First-principles data

AuNdSb2 [P4/nmm, no. 129] / GGA-PBEsol / net moment: 0.80 μB/atom
Ga3AlCa4O10 [C2, no. 5] / r²SCAN / energy of mixing from Ca2Ga2O5 and Ca2Al2O5 in the Ima2 structure: -2.334 meV/atom
MoNaKO2F4(100) [P4/nmm, no. 129], t_film = 6.0 Å / HISS / calculated smallest direct gap: 5.035 eV
padmaite (BiPdSe) / MGGAC / density of states within about 0.4 eV of the Fermi level: 0.383 states/eV per atom
Au3K3As2 [R-3m, no. 166], neutral K vacancy defect (14-fold site), 32-atom supercell, elemental reference states / optB88-vdW (remark: doubtful: it includes the strain energy of another functional's geometry) / defect formation energy: 2.10 eV
CoIrNiW [Ama2, no. 40] / r²SCAN (remark: doubtful) / volume: 12.8 Å³/atom
NbTi3C2N2 [R3m, no. 160] / r²SCAN+rVV10 / density of states within about 0.2 eV of the Fermi level: 0.358 states/eV per atom
K7TaAs4 [Pmn21] / r²SCAN / lattice constant a: 10.23 Å / lattice constant b: 9.154 Å / lattice constant c: 8.319 Å; vs experiment: a = 10.173, b = 9.155, c = 8.305 Å (on the paper's own axes)
Ba3Ca [P4/mmm] / HSE / calculated band gap: 0.00 eV
BeMnTe2 [Cm, no. 8] / GGA-PBEsol (remark: not the ground state) / mean electron mass: 1.81 m_e
MoW4Nb(11-20) [P3m1, no. 156], t_film = 9.0 Å / MS-B86bl (remark: doubtful: it includes the strain energy of another functional's geometry) / surface energy: 3.23 J/m2
NaAlSe2 [C2/c], (010) surface, 4.4 Å film / r²SCAN / ionization energy: 6.04 eV
V2Sc(101) [I4/mmm, no. 139], t_film = 9.0 Å / HSE (remark: doubtful: it includes the strain energy of another functional's geometry) / surface energy: 2.09 J/m2
InCo4O8(001) [F-43m, no. 216], t_film = 4.1 Å / GGA-PBEsol / density of states within about 0.2 eV of the Fermi level: 0.875 states/eV per atom / spin polarisation near the Fermi level: -54.81 % / largest spin moment on one atom: 0.223 μB
CrRh2 [Cmcm] / MACE-MPA-0 (machine-learned potential) (remark: without LO-TO splitting) / top optical phonon: 239 cm-1
Ti6Ge2Si [P31m], neutral Ti-on-Ge antisite, 54-atom cell, from the pure elements / PET-MAD-S 1.6 (machine-learned potential) / defect formation energy: 3.20 eV
Sc6Sb5Te [C2/m], (010) surface, 18.5 Å film / GGA-PBEsol / density of states within about 0.2 eV of the Fermi level: 0.385 states/eV per atom
ZnLiRbSe2 [I-4m2, no. 119], neutral Zn vacancy defect, simulation box of 25 atoms / HSE (remark: doubtful: differences from other cells or methods may come from unequal k-meshes, smearings or other settings) / calculated widest gap near the Fermi level: 3.111 eV
Ti2Hf4SiGe3 [Amm2, no. 38] / DFT-LDA / density of states within about 0.4 eV of the Fermi level: 0.796 states/eV per atom
Pb5S2Se3 [C2/m, no. 12], neutral Cu interstitial defect, 30-atom supercell, elemental reference states / PET-OMAD-S (machine-learned potential) / defect formation energy: 0.81 eV
Ag3Sc2Mg2(0001) [R-3m, no. 166], t_film = 21.3 Å / vdW-DF / density of states within about 0.2 eV of the Fermi level: 0.644 states/eV per atom
LaSr2NaS4 [P2/m, no. 10], neutral Sr vacancy defect (site 2 of 2), simulation box of 32 atoms / HISS / calculated widest gap near the Fermi level: 1.788 eV / calculated gap between filled and empty levels: 0.544 eV / net spin moment of the cell: 2 μB / largest spin moment on one atom: 0.438 μB
GaPd2Y, thin (100)-oriented layer, ≈7 Å thick, Ga → Si substitution at the outermost Ga sites / DFT-LDA / work function: 4.43 eV
AlGa5In2P8 [P3m1, no. 156], neutral Ga vacancy defect (site 4 of 5), simulation box of 48 atoms / r²SCAN (remark: doubtful) / net spin moment of the cell: 1 μB
PtTe5 [Cmmm, no. 65] / PET-MAD-S 1.6 (machine-learned potential) (remark: without LO-TO splitting) / top optical phonon: 168 cm-1
Co4MoTi5 [P4/mmm, no. 123], Hf replacing Ti (site 2 of 3), 1 of 20 replaced / HSE12s / density of states within about 0.4 eV of the Fermi level: 0.613 states/eV per atom
Ga6AlP3As4 [Cm], neutral P vacancy (site 1 of 3), 42-atom cell / GGA-PBEsol (remark: doubtful) / net spin moment of the cell: 0.333 μB / largest spin moment on one atom: 0.032 μB
InNiCoSb(100) [P2_1, no. 4], t_film = 14.6 Å / HSE / calculated band gap: 0.00 eV
W2MoCo3 [Pmm2], neutral Mo-on-W antisite (next to 9 Co, 1 Mo and 2 W), 36-atom cell / LAK / density of states within about 0.4 eV of the Fermi level: 1.049 states/eV per atom
Cd5S2Se3(100) [C2, no. 5], t_film = 14.2 Å / HSE / calculated band gap: 1.64 eV
Ti3VCo4 [P4/mmm], (110) surface, 8.3 Å film / r²SCAN (remark: doubtful) / mean distance to the nearest neighbour: 2.463 Å / distance between the film's outermost nuclei: 6.495 Å / shortest distance between two atoms: 2.396 Å
Cd3MgSTe3(11-20) [P3m1, no. 156], t_film = 11.1 Å / HSE / mean distance to the nearest neighbour: 2.665 Å / distance between the film's outermost nuclei: 9.734 Å / shortest distance between two atoms: 2.384 Å